Computed values

L12 Ni3Fe (Pm-3m), +4.5% biaxial strain in the (111) plane / PBEsol+DMFT / largest local d moment surviving at long times in the paramagnet: 2.655 Bohr magnetons / largest instantaneous d-electron local moment: 2.835 Bohr magnetons
CrB-type manganese monoboride, (010) biaxial strain, ε = +0.8% / vdW-DF2 / net spin moment: 0.8 μB per atom [observed: unstrained MnB (Cmcm): saturation moment per atom = 0.77 μB (10 K, vibrating-sample magnetometry)]
half-Heusler MgCuSb (F-43m), +3% biaxial strain in the (001) plane, other dimensions held / PBEsol+D3(BJ) (remark: doubtful) / average in-plane stress (tensile positive): 5.146 GPa
NiAs-type magnesium telluride, -1% [1-100] uniaxial strain / GLLB-SC / harmonic mean of the directional hole effective masses: 0.452 mₑ
BiSrCs (No. 129) / HLE16 / average electron effective mass: 0.26 mₑ
C4H21NO6 (No. 11), under an applied pressure of 2 GPa / HSE06+D3(BJ) / average electron effective mass: 0.89 mₑ
Al3PdRh2Hf3 (No. 189) / PET-OMat-S (machine-learned potential) / ΔHf: -0.8 eV/atom
SnGe2SeTe2 (Cm), +1.5% uniaxial strain along [010] / HSE06@PBE / theoretical VBM–CBM gap: 0.6 eV
TiB (Pnma) / DFT-r2SCAN / V/N: 11 Å³/atom [observed: volume = 10.67 Å³/atom (diffraction)]
RbVN2 (Fd-3m) / DFT-PBEsol (remark: doubtful) / low-frequency dielectric constant: 66
Pd2TiZr (No. 123), (001) biaxial strain, ε = -0.5% / DFT-r2SCAN / electronic DOS in a window of about ±0.2 eV centered on the Fermi energy: 0.824 states/eV per atom / average Fermi velocity: 4.072 10⁵ m/s / strain energy: 0.445 meV/atom / average in-plane stress (tensile positive): -0.967 GPa
Na2RuBr6 (R-3) / rev-vdW-DF2 / ΔHf: -1.1 eV/atom
IrMnTiGe (No. 216) / DFT-r2SCAN / a-axis lattice constant: 5.969 Å / D_calc: 11.48 g/cm^3 / mean NN distance: 2.585 Å
Hf2CN (No. 12), under an applied pressure of 3 GPa / DFT-PBEsol / R at 589 nm: 35.88 % / RI at 589 nm: 1.222 / k (589 nm): 1.639 / RI at 193 nm: 2.462 / k (193 nm): 2.025
C2H4O2SSe (No. 7) / DFT (LDA) / average electron effective mass: 0.99 mₑ
ReSrF6 (No. 166) / TM / highest spin moment of any atom: 2.476 Bohr magnetons
gadolinium zirconate (No. 12) / DFT-PBEsol / ΔHf: -3.5 eV/atom
Mo2W2SSe7 (No. 156), (0001) biaxial strain, ε = +1% / GLLB-SC / theoretical VBM–CBM gap: 0.6 eV
OsS2Cl12 (No. 12) / rVV10 / GH: 4.08 GPa / Young's modulus (Voigt–Reuss–Hill average): 10.87 GPa / Poisson's ratio νH in the Hill approximation: 0.333
BiScMg (No. 129) / DFT-PBEsol / ΔHf: -0.4 eV/atom
Al4CuNi4Ir (No. 8) / rSCAN / electronic DOS in a window of about ±0.2 eV centered on the Fermi energy: 0.392 states/eV per atom
Co3HoB2 (No. 191) / PBEsol+DMFT (remark: 4f levels left out) / theoretical VBM–CBM gap: 0.0 eV
AlIn2N2As (No. 156), +2% (0001) biaxial strain, out-of-plane dimension fixed / DFT-PBEsol / average in-plane stress (tensile positive): 4.119 GPa
Sc2OsAu (P4/mmm) / HSEsol / theoretical VBM–CBM gap: 0.0 eV